Calculated properties

Formula & Symmetry & Case & measured & Theory & Remark & Result \\
\hline
Ge$_2$SnF$_8$ & - & two-dimensional structure & - & LDA & - & calculated largest gap near E$_F$ 3.530 eV; calculated energy separation between the highest filled and lowest empty states 3.530 eV \\
YScPt$_2$ & Fm-3m & (1 1 0) facet, 9.5-Å-thick slab & - & LDA & - & vacuum work function 3.54 eV \\
Ag$_4$ZnIn$_2$ & C2/m & (1 0 0) facet, 17.4-Å-thick slab & - & r²SCAN & - & surface energy 0.75 J/m2 \\
Y$_4$CTe$_2$ & C2/m & (1 1 0) facet, 10.9-Å-thick slab & - & HSE06 & - & vacuum work function 2.45 eV \\
K$_2$LaO$_6$I & Fm-3m & neutral I$_\text{i}$, 40-site supercell, all Δμ = 0 relative to the elemental phases & - & r²SCAN & doubtful & formation energy 6.63 eV \\
PtAu$_5$Cu$_6$ & Immm & (0 0 1) facet, 11.8-Å-thick slab & - & PET-OMat-S (machine-learned potential) & - & surface energy 1.18 J/m2 \\
Cu$_2$GeS$_3$ & Imm2 & B$_\text{Ge}$, sublattice concentration 1/5 & - & HSE06 & - & density of electronic states g(E) within roughly 0.4 eV on either side of the Fermi level 0.144 states/eV per atom \\
Ta$_4$CoP & P4/mcc & (1 0 1) facet, 7.7-Å-thick slab & - & HSE06 & - & density of electronic states g(E) within roughly 0.2 eV on either side of the Fermi level 0.550 states/eV per atom \\
3R-AgInO$_2$ & - & (10-10) facet, 3.8-Å-thick slab & - & r²SCAN & - & vacuum work function 5.43 eV \\
CoTe & P4/nmm & Au$_\text{Co}$, sublattice concentration 1/16 & - & r2SCAN+rVV10 & - & substitutional energy 0.55 eV \\
Ti$_3$Zn$_2$Ga & P4/mmm & (1 1 0) facet, 4.0-Å-thick slab & - & r²SCAN & - & surface energy 1.75 J/m2 \\
HfPdSi & Pnma & - & - & optB86b-vdW & doubtful: it includes the strain energy of another functional's geometry & formation enthalpy -0.95 eV atom⁻¹ \\
Ni6In2N & Fm-3m & (111) surface, 8.7 Å film & - & r²SCAN & - & avg. NN distance r$_{NN}$ 2.056 Å; extent of the slab's atomic coordinates along the surface normal 7.240 Å; closest atom–atom distance 1.842 Å \\
cubic antiperovskite Sr$_3$NBi & - & As$_\text{N}$, sublattice concentration 1/7 & - & PBEsol & - & substitutional energy 0.59 eV \\
Fr$_2$CdSe$_2$ & Ibam & Hg$_\text{Cd}$, sublattice concentration 1/6 & - & TM & doubtful: it includes the strain energy of another functional's geometry & substitutional energy 0.72 eV \\
PtAu3 & - & (11-20) film, about 7 Å thick ({110} on the underlying cubic axes), with Ni for the outermost Au & - & HSE06 & doubtful & vacuum work function 4.39 eV \\
LaRh$_3$Ga$_2$ & P6/mmm & Hg$_\text{Ga}$, 8.33% Hg doping & - & r²SCAN & - & density of electronic states g(E) within roughly 0.4 eV on either side of the Fermi level 0.493 states/eV per atom \\
Ta$_3$Nb$_3$Pt$_2$ & R32 & (10-10) facet, 8.4-Å-thick slab & - & PBEsol & - & density of electronic states g(E) within roughly 0.2 eV on either side of the Fermi level 1.099 states/eV per atom \\
TaTcIrAl & F-43m & (1 1 0) facet, 13.1-Å-thick slab & - & rev-vdW-DF2 & - & density of electronic states g(E) within roughly 0.2 eV on either side of the Fermi level 0.410 states/eV per atom \\
Al$_3$Ga$_2$N$_3$As$_2$ & C2 & - & - & MS-PBEl & - & excess enthalpy over a mechanical mixture of C2 Ga$_5$N$_3$As$_2$ and C2 Al$_5$N$_3$As$_2$ 35.08 meV per atom \\
Rh$_3$Ga & - & slab cut parallel to the (111) plane, ≈13 Å thick, Ga → In substitution at the outermost Ga sites & - & PBEsol & - & density of electronic states g(E) within roughly 0.2 eV on either side of the Fermi level 1.267 states/eV per atom \\
TiTa$_5$W$_6$ & Immm & (0 0 1) facet, 20.3-Å-thick slab & - & HISS & - & vacuum work function 5.14 eV \\
AgF$_2$ & I4/mcm & - & AgF2 (Pbca): volume = 13.80 Å³/atom (diffraction) & r2SCAN+rVV10 & - & atomic volume 13.5 Å³ per atom \\
SmOF & Pnma & - & - & PET-OMat-S (machine-learned potential) & - & atomic volume 13.6 Å³ per atom \\